Simulation summary

At the LDA level, MnSbSe2I (C2/m) (ferromagnetic) shows a volume per atom of 24.8 Å3/atom. Measurements on MnSbSe2I (C2/m) find a volume of 27.15 Å³/atom (153 K, diffraction).
According to PBEsol+D3(BJ), Cs2InBiF6 (Fm-3m) has a volume per atom of 21.8 Å3/atom.
At the PET-OMat-S (machine-learned potential) level, L12-ordered Au3Cu shows a volume per atom of 16.5 Å3/atom. In experiments on it, the volume is 15.76 Å³/atom (diffraction).
According to PBE, Ba2HfNbO6 (P4/mmm) has a volume per atom of 14.5 Å3/atom.
At the r²SCAN level, SrHfSe3 (P4mm) shows a volume per atom of 28.5 Å3/atom.
According to r²SCAN, Sb3GaAs4 (R3m) has a volume per atom of 34.0 Å3/atom.
According to PET-OMAD-S (machine-learned potential), Al4NP2Sb (P-4m2) has a volume per atom of 18.9 Å3/atom.
According to PET-MAD-S 1.6 (machine-learned potential), SiO2 (P1) (+1% biaxial strain parallel to (001)) has a volume per atom of 17.2 Å3/atom. Measurements on unstrained SiO2 (P1) find a volume of 14.74 Å³/atom (diffraction).
At the r²SCAN level, ZrTi3NbN5 (I4mm) shows a volume per atom of 10.4 Å3/atom.
According to PBE+D3(BJ), AuAlTeSe (Pmm2) has a volume per atom of 23.7 Å3/atom.
At the PET-OMat-S (machine-learned potential) level, HfTa2NbN4 (P-6m2) (+1.2% biaxial strain parallel to (0001)) shows a volume per atom of 11.2 Å3/atom.
According to r2SCAN+rVV10, Ga3P2As (P3m1) has a volume per atom of 20.9 Å3/atom.
According to r²SCAN, Pb2ZrSnO6 (Amm2) (pressure: 3 GPa) has a volume per atom of 14.0 Å3/atom.
At the MACE-MPA-0 (machine-learned potential) level, W2VCrN4 (Pmm2) (+2% [100] uniaxial strain) shows a volume per atom of 9.4 Å3/atom.
At the SevenNet-0 (machine-learned potential) level, MgCaO2 (R-3m) shows a volume per atom of 11.9 Å3/atom.
According to PBEsol, Ti2TaNbW4 (P2/m) (+1.5% [100] uniaxial strain) has a volume per atom of 16.1 Å3/atom.
According to PBE, MgZnPI (P3m1) has a volume per atom of 29.4 Å3/atom.
At the LDA level, Ga3As2Bi (I-4m2) shows a volume per atom of 25.2 Å3/atom.
According to r2SCAN+rVV10, alpha-Bi2Se3 has a volume per atom of 29.1 Å3/atom. Experiment gives it a volume of 28.38 Å³/atom (diffraction).
At the PBE level, Ga2Al2PAs3 (R3m) shows a volume per atom of 22.9 Å3/atom.
According to PBEsol, TaTi2N3 (R32) has a volume per atom of 9.9 Å3/atom.
According to r²SCAN, B1 ZnO (remark: doubtful) has a volume per atom of 9.8 Å3/atom. In experiments on ZnO (P63mc), the volume is 11.80 Å³/atom (diffraction).
According to PBEsol, antifluorite Be2C has a volume per atom of 6.8 Å3/atom. Experimentally, Be2C (Fm-3m) has a volume of 6.77 Å³/atom (diffraction).
At the MACE-MPA-0 (machine-learned potential) level, K3IBr2 (P-3m1) shows a volume per atom of 40.6 Å3/atom.
At the PET-OMat-S (machine-learned potential) level, NbTi5C2N2 (C2) (-1% biaxial strain parallel to (001)) shows a volume per atom of 11.7 Å3/atom.
According to PBEsol, La2NiZnO6 (R-3) (-1.5% [0001] uniaxial strain) has a volume per atom of 11.3 Å3/atom.
At the SevenNet-l3i5 (machine-learned potential) level, BaSrHfZrO6 (F-43m) (+2% biaxial strain parallel to (001)) shows a volume per atom of 15.3 Å3/atom.
At the optB88-vdW level, hexagonal close-packed Mo shows a volume per atom of 16.1 Å3/atom. When Mo (Im-3m) is measured, the volume is 15.58 Å³/atom (diffraction).
According to r²SCAN, YAl2N3 (P21/m) has a volume per atom of 10.8 Å3/atom.
According to rev-vdW-DF2, orthorhombic AgF2 (-1% [100] uniaxial strain) has a volume per atom of 14.0 Å3/atom. In the lab, unstrained AgF2 (Pbca) shows a volume of 13.59 Å³/atom (diffraction).
At the PBE level, PbZnS2 (R-3m) shows a volume per atom of 21.6 Å3/atom.
At the PET-MAD-S 1.6 (machine-learned potential) level, ZrHf2NbN4 (Cmmm) shows a volume per atom of 11.6 Å3/atom.